Computed values

Task: estimate the PBE+D3(BJ) result for ordered In₀.₅Ga₀.₅S [#187] ((0001) biaxial strain, ε = +3%) (remark: doubtful).
Answer: lowest optical phonon at the zone centre (negative if imaginary) 27.07 cm⁻¹

Task: estimate the MACE-MPA-0 (machine-learned potential) result for VTiNb₂Se₈ [#12] ((001) biaxial strain, ε = -0.75%).
Answer: energy relative to the unstrained cell 0.869 meV/atom and mean in-plane stress, positive in tension -0.895 GPa

Task: estimate the PBEsol+U result for ordered SrHf₀.₅Ti₀.₅O₃ [#127] (remark: doubtful: it includes the strain energy of another functional's geometry).
Answer: energy relative to the I4/m order 2.125 meV/atom

Task: estimate the GFN1-xTB (tight binding) result for zinc-blende gallium arsenide (-3% uniaxial deformation along [001]).
Answer: volume 23.9 Å³/atom
As measured, unstrained GaAs (F-43m) has a volume of 22.59 Å³/atom (diffraction).

Task: estimate the GW (G0W0 from PBE) result for SnHfO₄ [#115].
Answer: computed band gap 2.89 eV

Task: estimate the rev-vdW-DF2 result for InB₅N₆ [#189] (under 2 GPa).
Answer: mean electron mass 0.33 m_e

Task: estimate the DFT-PBE result for CuBaP [#194].
Answer: density of states within about 0.2 eV of the Fermi level 0.190 states/eV per atom

Q: What does DFT-PBEsol give for Co₂NI [#156]?
A: The energy of formation is 0.33 eV/atom.

Q: What does HSE06@PBE give for ordered Ga₀.₅Al₀.₅N [#156] ((0001) biaxial strain, ε = +2%)?
A: The computed band gap is 3.68 eV.

Task: estimate the DFT-PBE result for Ni₆VNb [#12] (-2% uniaxial deformation along [001]).
Answer: density of states within about 0.2 eV of the Fermi level 0.536 states/eV per atom

Q: What does SCAN give for AlGaInN₃ [#156] (remark: doubtful: it includes the strain energy of another functional's geometry)?
A: The energy of formation is -0.66 eV/atom.

Task: estimate the DFT-PBE result for ordered K₀.₅Na₀.₅Fe₂As₂ [#65] (ferromagnetic (001) planes stacked antiferromagnetically).
Answer: computed band gap 0.00 eV

Task: estimate the PET-OMat-S (machine-learned potential) result for beta′-AgMg.
Answer: shear modulus (Hill average) 28.20 GPa, Young's modulus (Hill average) 73.50 GPa, elastic constant C11 79.41 GPa, elastic constant C12 53.61 GPa, elastic constant C44 47.26 GPa and Poisson's ratio (Hill average) 0.303
In the lab, it shows a C11 of 83.8 GPa (beta', single crystal, 300 K), a C12 of 56 GPa (B2, single crystal, 298 K) and a C44 of 47.55 GPa (beta', single crystal, 300 K).

Task: estimate the DFT-HSE06 result for ZnNiLa₂O₆ [#148] (+3% uniaxial deformation along [0001]).
Answer: computed smallest direct gap 2.562 eV

Task: estimate the PBE+D3(BJ) result for WSSe [#156] (-0.75% uniaxial deformation along [11-20]) (remark: doubtful).
Answer: mean electron mass 0.48 m_e

Q: What does vdW-DF2 give for ScPb2PS6 [Fm-3m] (at 2 GPa)?
A: The volume is 23.4 Å³/atom.

Task: estimate the DFT-PBE result for zinc germanium nitride (ZnGeN₂) [#160].
Answer: volume 12.1 Å³/atom
Experimentally, ZnGeN2 (Pna21) has a volume of 11.40 Å³/atom (diffraction).

Q: What does DFT-HSE06 give for AlB3N4 [Amm2] (at 2 GPa)?
A: The computed smallest direct gap is 4.123 eV.

Task: estimate the rev-vdW-DF2 result for ordered WS₁.₇₅Se₀.₂₅ [#6] (-0.5% uniaxial deformation along [010]).
Answer: hole mass (harmonic mean over directions) 0.654 m_e

Task: estimate the MACE-MPA-0 (machine-learned potential) result for CrN [I4/mmm] (+2.4% biaxial strain in the (100) plane).
Answer: volume 8.9 Å³/atom
Experiment gives unstrained CrN (Fm-3m) a volume of 8.92 Å³/atom (diffraction).

Q: What does MACE-MPA-0 (machine-learned potential) give for SnPbSc₂O₆ [#146] (remark: without LO-TO splitting)?
A: The top optical phonon is 615 cm-1.

Q: What does HSE06@PBE give for defect chalcopyrite cadmium thiogallate?
A: The computed band gap is 3.06 eV.
Experiment gives CdGa2S4 (I-4) a band gap of 3.44 eV.

Q: What does PET-MAD-S 1.6 (machine-learned potential) give for Ga₂S₂Se [#44] (remark: without LO-TO splitting)?
A: The top optical phonon is 332 cm-1.

Q: What does DFT-PBE give for ordered CoNiGe₀.₅Si₀.₅ [#187]?
A: The volume is 11.3 Å³/atom.

Q: What does DFT-PBEsol give for NaLaZn2Cd2P4 [Pm] (+3% uniaxial strain along [010], other dimensions held)?
A: The energy relative to the unstrained cell is 6.800 meV/atom and the uniaxial stress, positive in tension is 3.635 GPa.

Q: What does MACE-MPA-0 (machine-learned potential) give for tetragonal strontium titanate?
A: The volume is 12.2 Å³/atom.
Experiment gives it a volume of 11.84 Å³/atom (diffraction).

Task: estimate the DFT-r2SCAN result for antiperovskite Na₃OCl ((001) biaxial strain, ε = +1%).
Answer: energy relative to the unstrained cell 0.982 meV/atom and mean in-plane stress, positive in tension 0.865 GPa

Task: estimate the MS2 result for BC2P [Pmm2] (remark: doubtful: it includes the strain energy of another functional's geometry).
Answer: energy of formation 0.16 eV/atom

Q: What does DFT (LDA) give for Ni₆PtFe [#225]?
A: The net moment is 0.85 μB/atom.

Q: What does SevenNet-0 (machine-learned potential) give for Cs2CuSbF6 [P4/mmm]?
A: The elastic constant C44 is 11.50 GPa, the Poisson's ratio (Hill average) is 0.293, the longitudinal speed of sound in a polycrystal is 3.333 km/s, the transverse speed of sound in a polycrystal is 1.803 km/s and the elastic Debye temperature is 217.7 K.

Q: What does GFN1-xTB (tight binding) give for 2H-tungsten diselenide [#194] ((0001) biaxial strain, ε = +4.5%)?
A: The energy relative to the unstrained cell is 44.34 meV/atom and the mean in-plane stress, positive in tension is 7.807 GPa.

Task: estimate the DFT-HSE06 result for CuNaI₂O₆ [#7].
Answer: computed band gap 2.25 eV